Computed values

Compound; Space group; Case; Method; Remark; Volume [Å³/atom]; experiment
sodium diselenide (NaSe); Cmce; -; r²SCAN; doubtful: it relaxed to a cell whose proportions differ from the given one's by over 8%; 24.7; -
CaZn3SeTe3; R3m; -; r²SCAN; -; 30.3; -
Hf2N2S; P-3m1; at 6 GPa; CHGNet 0.3.0 (machine-learned potential); -; 13.8; -
yttrium fluoroselenide (YSeF); P-6m2; -; PET-MAD-S 1.6 (machine-learned potential); -; 18.3; YSeF (Pnma): volume 21.28 Å³/atom (diffraction)
CdSnSeO6; P312; -; SevenNet-l3i5 (machine-learned potential); -; 12.8; -
YHfNO2; I2_12_12_1; -; r²SCAN; -; 13.0; -
CdZnSeTe; I2_12_12_1; -; CHGNet 0.3.0+D3(BJ) (machine-learned potential); -; 28.2; -
ZrSi2C3; I-4m2; -; GGA-PBEsol; -; 12.2; -
FeCu4S4; I-42m; -; HSE; -; 17.2; -
YZn3Al2; P6/mmm; -; GGA-PBEsol; -; 17.0; -
Nb2Mo3; C2/m; -; GGA-PBEsol; -; 16.1; -
BaLaIn4; P6/mmm; -; r²SCAN; -; 31.6; -
ZrSnPt3Se10; P3m1; at 6 gigapascals; r²SCAN+D3(BJ); -; 20.4; -
double perovskite Ba2ScTaO6; Fm-3m; -; mBEEF; -; 14.1; -
CuHg2AlS4; I-4; -; r²SCAN; -; 21.8; -
Hf3TiSe5Te3; P3m1; -; LDA; -; 23.9; -
MgCdGe2As4; I-4; -; GGA-PBEsol; -; 24.8; -
GaAlN2; R-3m; at 12 gigapascals; r²SCAN; -; 8.5; -
RbScSbH; P3m1; -; WC; -; 30.1; -
Hg2SSe; P-4m2; -; HSE; -; 27.7; -
α-silicon nitride; -; +3% equibiaxial strain in (11-20); GFN1-xTB (tight binding); -; 11.9; unstrained Si3N4 (P31c): volume 10.49 Å³/atom (diffraction)
Ga5As4Sb; R3m; -; HSE; -; 24.1; -
Sc2PtPd; Fm-3m; -; PET-MAD-S 1.6 (machine-learned potential); -; 17.7; -
beta-tellurium trioxide; -; +0.8% equibiaxial strain in (10-10); r²SCAN; -; 11.7; unstrained TeO3 (R-3c): volume 11.35 Å³/atom (diffraction)
AgGa4AlSe8; P-42m; -; LDA; -; 23.4; -
silver tantalate (AgTaO3); Pm-3m; -; GGA-PBEsol; -; 12.3; AgTaO3 (R3c): volume 12.10 Å³/atom (diffraction)
tin monosulfide (SnS); P6_3mc; -; vdW-DF3-opt2; -; 26.6; SnS (Pnma): volume 24.31 Å³/atom (diffraction)
IrIn6; P4/mmm; at 4 gigapascals; HISS; -; 22.4; -
Pb2CdSnSe4; R3m; uniaxial [0001] strain of +0.8%; SCAN+rVV10; -; 26.9; -
LiY2Ag; P4/mmm; -; r²SCAN; -; 24.8; -
Ga3P2Sb; Cm; -; HSE; -; 23.0; -
gallium nitride (GaN); P4_2/mnm; at 4 gigapascals; GGA-PBEsol; -; 11.6; GaN (P63mc) at ambient pressure: volume 11.52 Å³/atom (diffraction)